Simulation summary

[PBE] 2H-SiGe (11-20), H-passivated thin film, t = 9.9 Å: electron affinity χ = 3.28 eV
[LDA] Ag3CrO4Cl [No. 129] (remark: doubtful): static dielectric constant ε_0 = 12.1
[SevenNet-0 (machine-learned potential)] Fe2CoPd [No. 123] (remark: without LO-TO splitting): highest optical phonon frequency at Γ = 249 cm^-1
[LAK] TaNbVN3 [No. 156], point defect S_N (next to 3 Ta and 3 V), site fraction 1/12: DOS within ~0.4 eV of E_F = 0.144 states/eV per atom
[MACE-MPA-0+D3(BJ) (machine-learned potential)] Ga6As2Sb3P [No. 8]: Voigt–Reuss–Hill shear modulus = 31.76 GPa, Young's modulus (Voigt–Reuss–Hill average) = 81.87 GPa, Γ-point frequency of the computational cell's topmost phonon branch = 325.4 cm^-1, energy of mixing ΔE_mix (reference states: Ga3AsSb2 and Ga3AsP2, both in space group Cmc21) = 23.28 meV atom⁻¹
[PBE+D3(BJ)] CaSn2CuO4 [P4mm]: volume per atom = 14.7 Å^3/atom
[PBEsol] WVC2 [No. 25], point defect Cr_V, with 12.5% chromium: DOS within ~0.4 eV of E_F = 0.566 states/eV per atom
[PBE] AlIn3Sb4 [P-43m]: volume per atom = 34.8 Å^3/atom
[LDA] NiAs-type CrSb [P63/mmc] (remark: doubtful: a reported test of magnetic order or of stability may not show what is said of it): spin polarisation of the electronic states near the Fermi level = 28.90 %
[PBE] Nb2TiC3 [Immm], (010) surface, 6.7 Å film: computed bandgap energy = 0.00 eV
[PBEsol] Sr2Ca2SiGe [No. 31], point defect Y_Ca (next to 1 Ge and 3 Si), site fraction 1/8: substitution energy = 0.16 eV
[PET-MAD-S 1.6 (machine-learned potential)] TiGe3O8 [No. 3]: volume per atom = 9.4 Å^3/atom
[MACE-MPA-0 (machine-learned potential)] VCoSi [No. 216], point defect Si_V (q = 0), 24-atom cell, chemical potentials of the pure elements: formation enthalpy = 0.63 eV
[RPBE] monoclinic gallium sesquioxide (100), 18.2 Å thick film: ionization potential (IP) = 6.87 eV
[WC] gold (111), 12.0 Å thick film: computed bandgap energy = 0.00 eV; vs expt.: bulk Au (Fm-3m): band gap 0 eV (a metal, no gap)
[PBE] TiSn2S6, sheet: electron affinity χ = 5.85 eV
[rVV10] WMoO6 [No. 31]: bulk modulus K = 65 GPa
[PBE+D3(BJ)] RbLuOS (11-20) [No. 160], 5.5 Å thick film: computed bandgap energy = 1.99 eV
[PBEsol] MgHgO2 (11-20) [No. 156], 10.1 Å thick film: electron affinity χ = 5.98 eV
[MEAM (force field)] elemental rhodium: volume per atom = 13.7 Å^3/atom; vs expt.: volume 13.75 Å³/atom (diffraction)
[PBE+D3(BJ)] ZrSnSe4 [No. 164], point defect Sn_Zr (q = 0), 24-atom host supercell: average displacement of first-nearest-neighbor atoms away from the defect site = 0.045 angstrom, largest displacement of a host atom = 0.046 angstrom
[PBEsol] Si4C3Ge [Cm], (010) surface, 6.4 Å film: average nearest-neighbour interatomic distance = 1.895 angstrom, distance between the top and bottom atomic planes of the slab = 6.682 angstrom, minimum distance between any two atoms = 1.780 angstrom
[MACE-MPA-0+D3(BJ) (machine-learned potential)] rhombohedral lithium metaniobate [No. 161]: Voigt–Reuss–Hill shear modulus = 51.77 GPa, Young's modulus (Voigt–Reuss–Hill average) = 133.1 GPa, elastic stiffness constant C11 = 185.8 GPa, elastic stiffness constant C12 = 62.38 GPa, elastic stiffness constant C13 = 59.17 GPa, elastic stiffness constant C33 = 195.6 GPa; vs expt.: shear modulus 68 GPa, Young's modulus 170 GPa, C11 198 GPa (single crystal), C12 55 GPa (single crystal, 298 K), C13 75 GPa (single crystal, constant field), C33 245 GPa (single crystal, constant field)
[PBE+D3(BJ)] W2Mo2S3Se5 [No. 156], point defect Cr_Mo (site 1 of 2), site fraction 1/6 (remark: doubtful): substitution energy = 0.77 eV